Formula  Symmetry  Case  Functional  Remark  Result  expt.
CsRb₂AsO₄  I4̄2m, #121  -  DFT-HSE06  doubtful  direction-averaged hole mass m_h (harmonic mean) 4.156 mₑ  -
vanadium digermanide (VGe₂)  I4/mmm, #139  -  OFR2  -  average volume per atom 14.3 Å³ per atom  -
Sr₂Fe₂CP₂  C2/m, #12  -  PET-OMat-S (machine-learned potential)  -  B_0 76 GPa  -
Mo₃Pt₄Co  Cmm2, #35  using the Mo₃Ru₄Co cell parameters  DFT-r2SCAN  -  mean nearest-neighbor separation 2.616 angstrom; ⟨d_NN⟩ (Pt site, 12-fold coordination) 2.716 angstrom  -
CdSb₂SeSCl₂  Cm, #8  -  DFT-PBEsol  -  enthalpy of formation -0.41 eV/atom  -
Sc₂Pd₂Sn  P4/mbm, #127  -  DFT-HSE06  -  calculated E_g 0.00 eV  -
antimony trisulfide (Sb₂S₃)  R3̄c, #167  under an applied pressure of 1.5 GPa  DFT-HSE06  -  relative volume change -9.865 %  -
LuNi2 Laves phase  Fd-3m  -  SevenNet-l3i5 (machine-learned potential)  -  average volume per atom 14.6 Å³ per atom  volume = 14.69 Å³/atom (diffraction)
HgSnSeTe  P3m1  -  DFT (LDA)  -  average volume per atom 30.8 Å³ per atom  -
Ba₃GeAlSn₂  Imm2, #44  -  DFT-HSE06  without LO-TO splitting  highest optical phonon frequency at Γ 327 cm^-1  -
Cu2Cd2PSb  R3m  -  DFT-PBEsol  -  average volume per atom 20.4 Å³ per atom  -
MoFe2B4  Immm  -1% biaxial strain in the (001) plane  DFT-r2SCAN  -  lattice constant a 2.973 angstrom; lattice parameter b 3.014 angstrom; lattice parameter c 12.73 angstrom; ρ 7.302 g cm⁻³; mean nearest-neighbor separation 1.946 angstrom; shortest bond length from Mo to its first coordination sphere 2.309 angstrom  MoFe2B4 (Immm): a = 2.984, b = 3.128, c = 12.7 Å (diffraction, on the paper's own axes)